[MACE-MPA-0 (machine-learned potential)] EuPdCdCu (F-43m): lowest optical phonon at the zone centre (negative if imaginary) = 52.43 cm⁻¹
[GGA-PBE] polar orthorhombic zirconium(IV) oxide, -1.6% [001] uniaxial strain: volume = 11.5 Å³ per atom [observed: unstrained ZrO2 (Pca21): volume = 11.28 Å³/atom (diffraction)]
[GGA-PBEsol] Co4TaZrSi4 (C2/m): energy of formation = -0.73 eV per atom
[r²SCAN] ordered In0.5Al0.5N (P3m1): calculated band gap = 0.59 eV [observed: In0.5Al0.5N (alloy, wurtzite, P63mc): optical gap = 2.56 eV (film, sputtered on sapphire, degenerate n-type 10^20-10^21 cm-3, Burstein-Moss shifted)]
[r²SCAN] BaLi2Se2 (I4/mmm): shear modulus (Hill average) = 23.89 GPa, Young's modulus (Hill average) = 59.69 GPa, elastic constant C11 = 89.87 GPa, elastic constant C12 = 8.63 GPa, elastic constant C13 = 22.21 GPa
[r²SCAN] Sr2CuO3 (distrontium copper trioxide) (Immm), +0.75% [010] uniaxial strain: longest distance from Cu to its first shell of neighbours = 1.981 Å, mean transverse strain = -0.192 %
[GGA-PBE] SrCu2O2 (I41/amd): volume = 15.2 Å³ per atom
[LDA] LiZrNbAu (Pmm2): density of states within about 0.2 eV of the Fermi level = 0.797 states/eV per atom
[GGA-PBEsol] ordered Sc0.75Al0.25N (R-3m), -0.8% [0001] uniaxial strain: mean transverse strain = 0.144 %
[RPBE] NiFe2 (P-3m1), using the NiAl2 cell parameters: density of states within about 0.2 eV of the Fermi level = 1.091 states/eV per atom, mean Fermi velocity = 2.600 10⁵ m/s, spin polarisation near the Fermi level = -71.51 %, largest spin moment on one atom = 2.896 μB
[PET-OMat-S (machine-learned potential)] CaCdZn2O4 (Amm2): shear modulus (Hill average) = 20.77 GPa, Young's modulus (Hill average) = 58.03 GPa, Poisson's ratio (Hill average) = 0.397, longitudinal speed of sound in a polycrystal = 5.102 km/s, transverse speed of sound in a polycrystal = 2.110 km/s, elastic Debye temperature = 285.4 K
[PBEsol+D3(BJ)] Cu2HgSnSe4 (I-4), (001) plane strained biaxially by +2%: calculated band gap = 0.00 eV [observed: unstrained Cu2HgSnSe4 (tetragonal, I-42m): band gap = 0.17 eV]